Task: estimate the rVV10 result for a nanosheet of In$_2$SiS$_2$Se (No. 2) (2 layers).
Answer: m$_h$* (harmonic average over directions) 1.387 m0

Q: What does r²SCAN give for a neutral C interstitial in YNi4Zn8 (C2/m) (26-atom cell, from the pure elements)?
A: The defect formation enthalpy ΔH$_f$ is 2.10 eV.

Q: What does PET-OMAD-S+D3(BJ) (machine-learned potential) give for Ga$_7$AlIn$_4$P$_6$As$_6$ (No. 1)?
A: The Voigt–Reuss–Hill shear modulus is 33.96 GPa, the E$_{VRH}$ is 87.97 GPa, the Γ-point frequency of the computational cell's topmost phonon branch is 398.5 cm⁻¹, the ΔE$_{mix}$ vs. P1 In$_2$Ga$_4$P$_3$As$_3$ and P1 In$_2$Al$_4$P$_3$As$_3$ is 2.270 meV/atom, the ν$_H$ is 0.295 and the empirical-model Hv is 5.128 GPa.

Q: What does GGA-PBEsol give for $\mathrm{Vac_{N}}$[0] (next to 4 V and 2 Zr) in VZr$_3$HfN$_5$ (No. 107) (50-atom cell, from the pure elements) (remark: not the ground state)?
A: The defect formation enthalpy ΔH$_f$ is 1.65 eV.

Q: What does HSE06 give for $\mathrm{As_{S}}$ in MnAg$_2$GeS$_4$ (No. 82) (1 in 16)?
A: The calculated largest energy gap near the Fermi level is 0.963 eV, the calculated gap between the highest occupied and lowest unoccupied levels is 0.312 eV, the total magnetic moment per cell is 1 μ_B and the largest single-site spin moment (m$_{max}$) is 4.437 μ_B.

Q: What does HSE03 give for a (110)-cut slab of cadmium oxide (about 11 Å thick, with Zn for the outermost Cd)?
A: The IP is 6.39 eV.

Q: What does r²SCAN give for Y8ZnTe4Se3 (R-3m)?
A: The a-axis length is 8.406 Å and the unit-cell edge length c is 21.11 Å.

Q: What does mBEEF give for the (10-11) surface of Sn$_6$Fe$_6$Hf (No. 191) (4.1 Å film) (remark: not the ground state)?
A: The magnetic moment per atom is 1.33 μB per atom.

Q: What does SevenNet-l3i5 (machine-learned potential) give for $\mathrm{Fe_{Pt}}$ in CuPt$_2$Y (No. 123) (1 in 16)?
A: The substitution energy E$_{sub}$ is 2.16 eV.

Task: estimate the r2SCAN+rVV10 result for $\mathrm{V_{Pd}}$[0] (site 1 of 5) in Sn$_3$NiPd$_{12}$ (No. 123) (32-atom cell, from the pure elements).
Answer: defect formation enthalpy ΔH$_f$ 0.95 eV

Q: What does GGA-PBEsol give for a (10-10)-cut slab of MgSr$_5$ (about 12 Å thick ({11-20} on the underlying hexagonal axes))?
A: The E$_{vac}$ − E$_F$ is 2.57 eV.

Task: estimate the r2SCAN+D3(BJ)-ATM result for a nanosheet of ReMo$_3$WS$_{10}$ (No. 8) (2 layers).
Answer: E$_{vac}$ − E$_F$ 4.28 eV

Q: What does HSE06 give for Bi substituting for Te (site 2 of 2) in Cd5SeTe4 (I-4m2) (1 in 12) (remark: doubtful: the k-mesh, or the interpolation on it, may be too coarse)?
A: The calculated largest energy gap near the Fermi level is 0.874 eV.
In the lab, undoped Cd5SeTe4 (alloy, F-43m) shows a band gap of 1.43 eV (photoluminescence).

Q: What does HSE06+D3(BJ) give for In$_2$BiSb$_3$Te$_9$ (No. 1)?
A: The DOS near E$_F$ (about ±0.4 eV) is 0.126 states/eV per atom.

Task: estimate the r²SCAN result for the (0 1 0) surface of Ga$_2$RuMg (No. 14) (7.4 Å film).
Answer: E$_{surf}$ 1.62 J m-2

Task: estimate the GGA-PBEsol result for VNa$_3$Br$_6$ (No. 5).
Answer: magnetic moment per atom 0.20 μB per atom